Computed values

Task: estimate the MACE-MPA-0 (machine-learned potential) result for TaPdGe in P-62m.
Answer: cell volume per atom 15.9 Å3/atom

As measured, NaTaO3 (Pnma) has a volume of 11.74 Å³/atom (diffraction).
Q: What does DFT (r2SCAN) give for sodium metatantalate in Pnma?
A: The cell volume per atom is 12.8 Å3/atom.

Q: What does PBE+U give for GdLaCo10 in Pmmm?
A: The cell volume per atom is 14.2 Å3/atom.

Task: estimate the PET-OMAD-S (machine-learned potential) result for Ni2GeSi in Pmn2_1 (-1% [100] uniaxial strain).
Answer: cell volume per atom 12.4 Å3/atom

Q: What does rev-vdW-DF2 give for Sn2Si3C4Ge in R3m?
A: The cell volume per atom is 14.7 Å3/atom.

As measured, MgS (Fm-3m) has a volume of 17.61 Å³/atom (diffraction).
Task: estimate the SevenNet-0 (machine-learned potential) result for magnesium monosulfide in P6_3mc.
Answer: cell volume per atom 23.1 Å3/atom

Task: estimate the DFT (r2SCAN) result for HfZrS4 in P-4m2.
Answer: cell volume per atom 20.6 Å3/atom

Task: estimate the DFT (PBEsol) result for SnSi2C3 in Cm.
Answer: cell volume per atom 15.5 Å3/atom

Q: What does DFT-LDA give for Sr2TiN2I2 in I4/mmm (at 10 gigapascals)?
A: The cell volume per atom is 18.5 Å3/atom.

Q: What does EAM (force field) give for CoNi6Cu in P4/mmm?
A: The cell volume per atom is 11.0 Å3/atom.

Q: What does PET-OMat-S (machine-learned potential) give for ZrTiSi4 in F222?
A: The cell volume per atom is 15.5 Å3/atom.

Q: What does DFT-LDA give for In3Sb2As in I-4m2?
A: The cell volume per atom is 31.9 Å3/atom.